Calculated properties

We ran r2SCAN+rVV10 on ilmenite-type MgGeO3 (space group R-3) and found that its calculated largest eigenvalue gap in the neighborhood of the Fermi level is 4.884 eV and its calculated energy of the lowest unoccupied state relative to the highest occupied state is 4.884 eV. When MgGeO3 (Pbca) is measured, the optical gap is 5.68 eV (polycrystal, 295 K, diffuse reflectance).
When a neutral Se-on-Te antisite (site 2 of 2) in Ge7S3Se2Te2 (space group Cm) (42-atom cell) is calculated with GW (G0W0@PBEsol), the calculated largest eigenvalue gap in the neighborhood of the Fermi level is 0.239 eV and the calculated energy of the lowest unoccupied state relative to the highest occupied state is 0.239 eV.
We ran GW (G0W0@r2SCAN) on titanium replacing tin (TiSn) in SnBiAgS₄ (space group Imma, #74) (1/4 substitution) and found that its calculated largest eigenvalue gap in the neighborhood of the Fermi level is 0.714 eV and its calculated energy of the lowest unoccupied state relative to the highest occupied state is 0.714 eV.
We ran HSE06 hybrid DFT on KScO2 (space group P63/mmc) and found that its calculated largest eigenvalue gap in the neighborhood of the Fermi level is 5.426 eV and its calculated energy of the lowest unoccupied state relative to the highest occupied state is 5.426 eV.